First-principles data

Calculations on Ta$_2$LaSrO$_3$N$_3$ (Pmc2$_1$, no. 26) with HSE06 yield a calculated band gap E$_g$ of 2.4 eV.
Calculations on V$_3$Ta$_3$Ce$_2$S$_{12}$ (P-62m, no. 189) with HSE06 yield a calculated band gap E$_g$ of 0.0 eV.
In experiments on LiNbO3 (R3c), the optical gap is 3.91 eV (UV absorption edge at an absorption coefficient of 20 cm-1). Calculations on LiNbO3 (P21212) with HSE06 yield a calculated band gap E$_g$ of 3.9 eV.
Calculations on Ga$_2$CdSiN$_4$ (Pmn2$_1$, no. 31) with r2SCAN+rVV10 yield a calculated band gap E$_g$ of 2.4 eV.
As measured, In2O3 (Ia-3) has an optical gap of 3.7 eV. Calculations on c-indium oxide with DD-r2SCANH with spin-orbit coupling yield a calculated band gap E$_g$ of 3.6 eV.
Calculations on Al$_2$Zn$_2$SbAsTe$_2$ (P2$_1$, no. 4) with r²SCAN yield a calculated band gap E$_g$ of 1.6 eV.
Calculations on Cd2GeTe4 (I-4) with HSE06 yield a calculated band gap E$_g$ of 1.3 eV.
With r2SCAN+rVV10, we obtain for Hf$_2$KSbS$_6$ (P-31m, no. 162) a calculated band gap E$_g$ of 1.9 eV.
With r²SCAN, we obtain for LaAsO (P2$_1$/m, no. 11) a calculated band gap E$_g$ of 0.0 eV.
With r2SCAN+rVV10, we obtain for sodium tetrachloromercurate (Cmmm, no. 65) a calculated band gap E$_g$ of 2.9 eV.
With r2SCANh, we obtain for CuAgO$_2$ (I4$_1$/a, no. 88) a calculated band gap E$_g$ of 0.8 eV.
Calculations on aluminum vanadate (Imma, no. 74) with r²SCAN yield a calculated band gap E$_g$ of 1.5 eV.
With HSE06, we obtain for Al4GeSiAs4 (R3m) a calculated band gap E$_g$ of 1.2 eV.
With HSE06, we obtain for WRh$_2$O$_6$ (P-31m, no. 162) a calculated band gap E$_g$ of 1.2 eV.
Calculations on Ti$_2$Sr$_3$BaGe$_2$O$_{12}$ (P4/mmm, no. 123) with HSE06 yield a calculated band gap E$_g$ of 3.0 eV.
Calculations on La$_2$SrO$_4$ (R-3m, no. 166) with HSE06 yield a calculated band gap E$_g$ of 3.5 eV.
With HSE06, we obtain for Co$_2$VTiCaSb$_3$ (P3m1, no. 156) a calculated band gap E$_g$ of 0.5 eV.
Calculations on Sc2Pt2BiSb (F-43m) (start: r²SCAN) with GW (G0W0@r2SCAN) yield a calculated band gap E$_g$ of 0.2 eV.
With HSE06, we obtain for NbBiNa$_2$O$_6$ (P2$_1$/c, no. 14) a calculated band gap E$_g$ of 2.7 eV.
Calculations on In$_2$Pb$_2$S$_5$ (C2/m, no. 12) with HSE06 yield a calculated band gap E$_g$ of 1.6 eV.
Calculations on SrBr2 (Pbca) with G0W0 with spin-orbit coupling yield a calculated band gap E$_g$ of 7.0 eV.
With r2SCAN+U, we obtain for rhodium vanadate (Cc, no. 9) a calculated band gap E$_g$ of 0.7 eV.
With HSE06, we obtain for Tl2GaGe2Si2BO12 (I41) a calculated band gap E$_g$ of 5.6 eV.
Calculations on TiLiO$_2$ (Fddd, no. 70) with r2SCAN+U yield a calculated band gap E$_g$ of 0.3 eV.